| crystal | symmetry | functional | remark | result | experimental value |
|---|---|---|---|---|---|
| barium palladium telluride (BaPdTe) | #187 | a constant relaxation time in r2SCAN with spin-orbit coupling | - | Seebeck coefficient without doping at 600 K 13 μV/K; Seebeck coefficient with 10²⁰ electrons per cm³ at 600 K from the bands alone -170 μV/K; Seebeck coefficient with 10²⁰ holes per cm³ at 600 K from the bands alone 108 μV/K | - |
| scandium titanium tantalum oxide (ScTiTaO₆) | #12 | r2SCAN | - | density 6.00 g/cm³; energy above competing phases 32 meV/atom; cohesive energy 7.14 eV/atom | - |
| ordered Hf₀.₇₅Ti₀.₂₅O₂ | #121 | r2SCAN | without LO-TO splitting | highest zone-center phonon frequency 755 cm⁻¹ | - |
| ordered Rb₀.₅Na₀.₅Br₃ | #10 | HSE06 | - | computed band gap 3.08 eV | - |
| vanadium nickel antimonide (VNiSb) | #194 | r2SCAN, from the optical spectrum | - | plasma energy of the free electrons 3.32 eV | - |
| tetragonal YNbO₄ | #88 | HSE06 | - | computed band gap 5.46 eV | YNbO4 (monoclinic fergusonite, C2/c): band gap 4.55 eV (powder, UV-vis diffuse reflectance) |
| tin oxide (SnO₂) | #12 | r2SCAN | - | density 6.53 g/cm³; energy above competing phases 67 meV/atom; cohesive energy 4.78 eV/atom | SnO2 (P42/mnm): density 6.95 g/cm³ (298 K), cohesive energy 1381.1 kJ/mol, or 4.7714 eV per atom (enthalpy of atomisation at 298.15 K) |
| CdSiP2 | I-42d | r2SCAN, averaged at 300 K | - | mean hole mass 0.45 mₑ | hole mass 0.7 m_e (chalcopyrite) |
| K2PtCl6-type K₂SiH₆ | - | r2SCAN with independent particles and r2SCAN's gap, where absorption reaches 1 per μm | by direct transitions alone, 1.40 eV above the indirect gap | photon energy at which absorption reaches 1 per μm 3.93 eV | - |
| CsZrBrCl6 | P-1 | r2SCAN | - | formation energy -1.71 eV per atom | - |
| LiBH₄ | #19 | r2SCAN | - | density 0.72 g/cm³; energy above competing phases 13 meV/atom; cohesive energy 3.21 eV/atom | LiBH4 (Pnma): density 0.68 g/cm³ |
| mercury hafnium sulfide (HgHfS₃) | #12 | r2SCAN+rVV10 | - | density 6.73 g/cm³; energy above competing phases 135 meV/atom; cohesive energy 4.38 eV/atom | - |